DFT results

## (100)-oriented orthorhombic MgSiN₂ surface (Pna2₁), 13.2 Å film
AM05 results
electron affinity: 2.26 eV

## (11-20)-oriented trigonal AlB₃N₄ surface (P3m1), 6.8 Å film
PBE+D3 results
electron affinity: 3.11 eV

## CdI2-type MgBr2 (P-3m1), sheet, 1 layer
HSE06@PBE results
electron affinity: 2.09 eV

## (11-20)-oriented CuPt-ordered In₀.₅Al₀.₅P surface, 4.0 Å film
HSE06 results
electron affinity: 3.40 eV

## Ca4PSbO (I4mm), (100) surface, 9.1 Å film
PBEsol results
electron affinity: 2.33 eV

## (010)-oriented monoclinic ordered Ga₀.₅Al₁.₅S₃ surface (Cm), 5.4 Å film
vdW-DF results
electron affinity: 4.05 eV

## (11-20)-oriented trigonal ordered Cd₀.₅Zn₀.₅S surface (P3m1), 7.9 Å film
PBEsol results
electron affinity: 3.98 eV

## (100)-oriented orthorhombic ordered Hf₀.₅Zr₀.₅O₂ surface (Pmmn), 7.1 Å film
PBEsol results
electron affinity: 2.35 eV

## H₂CdO₂, nanosheet
PBE0@PBE results
electron affinity: 1.49 eV

## (10-11)-oriented hexagonal-diamond Ge surface, 17.1 Å film, hydrogen-capped
LDA results
electron affinity: 3.58 eV

## (11-20)-oriented hexagonal AgAuIn₂O₄ surface (P-6m2), 4.9 Å film
r2SCAN results
electron affinity: 4.40 eV

## (10-10)-oriented wurtzite AlN surface, 13.5 Å film
HSE06@PBE results
electron affinity: 2.62 eV
experiment: AlN (wurtzite, P63mc): electron affinity = 1.9 eV (298 K)

## ordered Cd₀.₂₅Zn₀.₇₅S, (11-20)-oriented slab, about 8 Å thick (on the ordered crystal's own axes)
revPBE results
electron affinity: 3.74 eV

## Hf3S5Te, sheet
HSE06 results
electron affinity: 4.73 eV

## monoclinic ordered WS₁.₇₅Te₀.₂₅ (Cm), nanosheet, 2 layers
PBE+D3(BJ) results
remark: doubtful
electron affinity: 4.57 eV

## (10-10)-oriented wurtzite GaN surface (P6₃mc), 5.5 Å film
HSE06@PBE results
electron affinity: 3.51 eV
experiment: electron affinity = 4.06 eV ((10-10) face, scanning tunnelling spectroscopy in vacuum)

## K2S3 (Cmc21), (100) surface, 10.7 Å film
PBEsol results
electron affinity: 3.33 eV

## chalcopyrite Ga2PAs (I-42d), (110) surface, 13.7 Å film
r2SCAN results
electron affinity: 4.25 eV

## rhombohedral GeBiSbTe₄ (R3m), nanosheet, 1 layer
HSEsol results
remark: doubtful
electron affinity: 4.26 eV

## (10-10)-oriented trigonal ordered Sn₀.₅Ge₀.₅ surface (P-3m1), 3.7 Å film, hydrogen-capped
PBEsol results
electron affinity: 4.06 eV

## hexagonal WS₂ (P6₃/mmc), nanosheet, 2 layers
PBE results
electron affinity: 3.73 eV
experiment: WS2 (R3m): electron affinity = 3.62 eV (film, 1 layer, inverse photoemission with UPS)

## (110)-oriented cubic GaP surface, 3.9 Å film
HSE06@PBE results
electron affinity: 3.44 eV
experiment: electron affinity = 3.74 eV ((110) face, photoemission ionisation energy less the band gap)

## (0001)-oriented quartz-type GeO₂ surface, 7.6 Å film
AM05 results
electron affinity: 5.57 eV

## tetragonal zircon BiVO4 (I41/amd), (110) surface, 5.2 Å film
HSEsol results
electron affinity: 4.16 eV